Formula	Symmetry	System	experiment	Theory	Result
TiV2NbO8	Cmm2, No. 35	-	-	BLYP	density of states within about 0.4 eV of the Fermi energy 0.366 states/eV per atom; spin polarization near the Fermi level 90.59 %; largest on-site spin moment 1.366 μB
Nb2Ti3W3N8	P3m1, No. 156	+3% biaxial strain in the (0001) plane	-	DFT-PBEsol	density of states within about 0.4 eV of the Fermi energy 0.355 states/eV per atom; elastic strain energy 39.09 meV per atom; average in-plane stress (tensile positive) 20.03 GPa
Nd2PtO4	Cmmm	on the lattice of Nd2NiO4	-	DFT-PBEsol	density of states within about 0.4 eV of the Fermi energy 1.538 states/eV per atom; largest on-site spin moment 2.891 μB
orthorhombic Ni2Si	-	-	-	WC	density of states within about 0.4 eV of the Fermi energy 0.419 states/eV per atom
Ti2GeSi3	C222, No. 21	-	-	LAK	density of states within about 0.4 eV of the Fermi energy 0.336 states/eV per atom
Sc	P6/mmm, No. 191	-	Sc (P63/mmc): shear modulus 29.4 GPa (298 K), Poisson's ratio 0.27 (polycrystal, 298 K), longitudinal speed of sound 5.57 km/s (polycrystal, transducer transit time); Sc (α, hcp, P63/mmc): Young's modulus 75.2 GPa (300 K)	DFT-PBEsol	density of states within about 0.4 eV of the Fermi energy 1.774 states/eV per atom; polycrystalline shear modulus in the Voigt-Reuss-Hill approximation 28.74 GPa; E_VRH 73.62 GPa; E − E_hcp 57.95 meV per atom; polycrystalline Poisson's ratio ν (Hill average) 0.281; vL (polycrystal) 5.444 km/s
CoNi5O6	P-3m1, No. 164	+2.4% biaxial strain in the (0001) plane, other dimensions held	-	AM05	density of states within about 0.4 eV of the Fermi energy 0.444 states/eV per atom; spin polarization near the Fermi level -41.34 %; largest on-site spin moment 2.332 μB; elastic strain energy 13.30 meV per atom; average in-plane stress (tensile positive) 10.08 GPa
B2NSb	Amm2, No. 38	on the lattice of B2NAs	-	DFT-r2SCAN	density of states within about 0.4 eV of the Fermi energy 0.174 states/eV per atom